Calculated properties

LDA gives orthorhombic Fe10Ga5Sn in Immm a density of states within about 0.4 eV of the Fermi level of 1.042 states/eV per atom, a spin polarisation near the Fermi level of -58.10 % and a largest spin moment on one atom of 1.962 μB.
r2SCAN-L predicts that orthorhombic ordered Mg0.5Cd0.5Te in Amm2 has an electron effective mass of 0.19 m_e.
PBEsol predicts that tetragonal perovskite SrSnO3 ((001) biaxial strain, ε = +3%) has a volume of 13.8 Å³/atom. In the lab, unstrained SrSnO3 (Pnma) shows a volume of 13.07 Å³/atom (diffraction).
PBEsol predicts that tetragonal FeNi6Sb in P4/mmm has a lattice constant a of 3.608 Å, a lattice constant c of 7.098 Å, a density of 9.520 g/cm³ and a mean distance to the nearest neighbour of 2.477 Å.
PBEsol gives tetragonal Cs2MnF5 in P4/mmm ((001) biaxial strain, ε = +1.5%) (remark: not the ground state) a largest spin moment on one atom of 3.645 μB, a magnetocrystalline anisotropy (positive for an easy axis) of 0.131 meV/atom, a magnetocrystalline anisotropy per volume (positive for an easy axis) of 0.974 MJ/m³, an orbital moment of the most magnetic element of -0.033 μB, an energy relative to the unstrained cell of 0.373 meV/atom and a mean in-plane stress, positive in tension of 0.518 GPa.
r2SCAN predicts that orthorhombic Sr2Cr2O5 in Pmmm (ferromagnetically ordered) (remark: doubtful: the run may have ended in a false, metastable or unconverged electronic or spin state) has a lattice constant a of 3.781 Å, a lattice constant b of 3.945 Å, a lattice constant c of 7.673 Å, a density of 5.212 g/cm³ and a mean distance to the nearest neighbour of 2.052 Å.
TPSS predicts that L12 TiPd3 ((111) biaxial strain, ε = +2.4%) (remark: doubtful: the average over energy may be far from the value at the Fermi level itself, and can even change the other way) has a density of states within about 0.2 eV of the Fermi level of 0.624 states/eV per atom and a mean Fermi velocity of 2.006 10⁵ m/s.
r2SCAN predicts that SnS in P-6m2 has a density of states within about 0.2 eV of the Fermi level of 0.206 states/eV per atom and a mean Fermi velocity of 7.151 10⁵ m/s.